Simulation summary

Compound & Symmetry & System & Theory & Remark & Result & measured \\
\hline
ordered Li2Sn0.5Si0.5P2 & Amm2, no. 38 & - & PBE & - & density of states within about 0.2 eV of the Fermi level 0.215 states/eV per atom & - \\
L12 LaPb3 & Pm-3m & - & r²SCAN+D3(BJ) & doubtful: the k-mesh, or the interpolation on it, may be too coarse & density of states within about 0.2 eV of the Fermi level 0.645 states/eV per atom; mean Fermi velocity 5.372 10⁵ m/s & - \\
AuBiH4 & Cmmm, no. 65 & under 3 GPa & r²SCAN+D4 & - & density of states within about 0.2 eV of the Fermi level 0.214 states/eV per atom & - \\
Hf3MoN2 & Amm2 & on the lattice of Hf3ZrN2 & PBEsol & - & density of states within about 0.2 eV of the Fermi level 0.548 states/eV per atom & - \\
WTaIrPt & Pmm2 & at 8 GPa & r2SCAN & - & density of states within about 0.2 eV of the Fermi level 0.620 states/eV per atom; mean Fermi velocity 4.474 10⁵ m/s & - \\
Nb2W3C2N3 & Pm, no. 6 & - & AM05 & - & density of states within about 0.2 eV of the Fermi level 0.181 states/eV per atom & - \\
InPb4Te5 & I4/mmm, no. 139 & ε_[100] = -2%, uniaxial & PBE & doubtful: the k-mesh, or the interpolation on it, may be too coarse & density of states within about 0.2 eV of the Fermi level 0.162 states/eV per atom & - \\
LaRu3Si2 & P6/mmm, no. 191 & - & r²SCAN+SOC & doubtful: it relaxed to a cell whose proportions differ from the given one's by over 8% & density of states within about 0.2 eV of the Fermi level 0.299 states/eV per atom & - \\
fcc Ir & Fm-3m & - & PBE & - & density of states within about 0.2 eV of the Fermi level 0.975 states/eV per atom; mean Fermi velocity 7.502 10⁵ m/s; Drude plasma energy (mean over directions) 10.37 eV; resistivity times mean free path, ρλ (mean over directions) 3.747 10⁻¹⁶ Ω m² & Ir (Fm-3m): product of resistivity and mean free path = 3.8 10⁻¹⁶ Ω m² (film, 295 K, by Fuchs' model, Fuchs-Sondheimer fit of resistivity against thickness) \\
ordered Ta0.5Nb0.5Se4 & P422, no. 89 & - & PBE & - & density of states within about 0.2 eV of the Fermi level 0.259 states/eV per atom; shear modulus (Hill average) 34.13 GPa; Young's modulus (Hill average) 82.76 GPa; elastic constant C11 107.7 GPa; elastic constant C12 23.20 GPa; elastic constant C13 11.18 GPa & - \\
HfNbTa2Mo4 & P4/mmm & - & AM05 & - & density of states within about 0.2 eV of the Fermi level 0.969 states/eV per atom & - \\
PtSi2C2Sn & Imm2, no. 44 & ε_[100] = +1%, uniaxial & PBE & doubtful & density of states within about 0.2 eV of the Fermi level 0.152 states/eV per atom & - \\
HfCo2 & Fd-3m, no. 227 & with the lattice vectors of TiCo2 & PBEsol & - & density of states within about 0.2 eV of the Fermi level 1.151 states/eV per atom; largest spin moment on one atom 0.000 μB & - \\
BaPb & Cmcm, no. 63 & - & PBE & - & density of states within about 0.2 eV of the Fermi level 0.423 states/eV per atom; mean Fermi velocity 3.799 10⁵ m/s & - \\
MnP-type PdSi & - & - & revPBE & - & density of states within about 0.2 eV of the Fermi level 0.240 states/eV per atom & - \\
fcc Ta & - & - & revPBE & - & density of states within about 0.2 eV of the Fermi level 1.229 states/eV per atom; mean Fermi velocity 5.463 10⁵ m/s & - \\